| formula | space group | system | functional | remark | result | experiment |
|---|---|---|---|---|---|---|
| CO2 | P3221 | (0001) surface, 7.7 Å film | GGA-PBEsol | - | valence band maximum below the vacuum level 9.22 eV | - |
| CaMnSi | #129 | - | GGA-PBEsol | - | electronic DOS in a window of about ±0.2 eV centered on the Fermi energy 0.731 states/eV per atom; spin polarization near E_F -5.00 %; maximum atom-resolved spin moment 1.909 Bohr magnetons | ordered moment 3.3 μB (for Mn, roughly, by neutron diffraction) |
| beta-Ge3N4 | #176 | neutral N vacancy (V_N) (site 1 of 2), 28-atom supercell | GGA-PBEsol | - | average outward displacement of the defect's nearest neighbors -0.106 Å; largest atomic shift in the host crystal 0.107 Å | - |
| rock-salt ZrN | Fm-3m | (110) surface, 9.7 Å film | r²SCAN | - | electron work function 2.65 eV | ZrN (Fm-3m): work function 3.9 eV |
| Pb3SnSeTe3 | #123 | (110)-oriented surface, 6.4 Å thick | GGA-PBE | - | nearest-neighbor distance averaged over all atoms 2.967 Å; film thickness (nucleus to nucleus) 3.375 Å; smallest interatomic separation 2.818 Å | - |
| FeBr3 | #148 | 2D sheet, 2 monolayers | HSE | - | electron affinity 5.39 eV | - |
| LaOBiS2 | - | 2D sheet | GGA-PBE | - | electron affinity 4.34 eV | - |
| Bi4S3Te3 | Cm | - | MACE-MPA-0 (machine-learned potential) | - | Voigt–Reuss–Hill shear modulus 9.61 GPa; Young's modulus (Voigt–Reuss–Hill average) 24.62 GPa; VRH Poisson's ratio 0.281; longitudinal wave speed c_L in a polycrystal 2.157 km s⁻¹; transverse sound velocity v_t of the polycrystalline aggregate 1.191 km s⁻¹; Debye temperature from elastic constants 124.2 K | - |
| GeSb2S4 | R3m | neutral Ge-on-Sb antisite (site 1 of 2), 28-atom cell | r2SCAN+rVV10 | - | average outward displacement of the defect's nearest neighbors -0.024 Å; largest atomic shift in the host crystal 0.384 Å | - |
| KO3Cl phase II | #160 | (11-20)-oriented surface, 17.1 Å thick | GGA-PBEsol | - | electron affinity 1.27 eV | - |
| BaFe2Al9 | #191 | neutral O interstitial defect (O_i), 24-atom supercell, referenced to the pure elements | revTPSS | doubtful: it includes the strain energy of another functional's geometry | E_f -1.25 eV | - |
| Sn2AuAg4In5 | #8 | - | SCAN | doubtful: it includes the strain energy of another functional's geometry | formation energy 0.00 eV per atom | - |
| hcp Ag | P63/mmc | neutral O interstitial, 36-atom cell, from the pure elements | GGA-PBE | doubtful: it includes the strain energy of another functional's geometry | E_f 0.61 eV | - |
| SnGeO4 | #65 | - | WC | - | volume per atom 11.1 Å³ per atom | - |
| orthorhombic GeS | - | 2D sheet, 2 monolayers | PBE0@PBE | - | theoretical smallest direct gap 2.795 eV | bulk GeS (Pnma): smallest direct gap 1.59 eV (single crystal, 295 K, photoreflectance) |
| Nb2ZrC3 | #164 | O substituting for C (O_C) (next to 3 Nb and 3 Zr), dopant: O, 16.7% | GGA-PBE | - | electronic DOS in a window of about ±0.4 eV centered on the Fermi energy 0.345 states/eV per atom | - |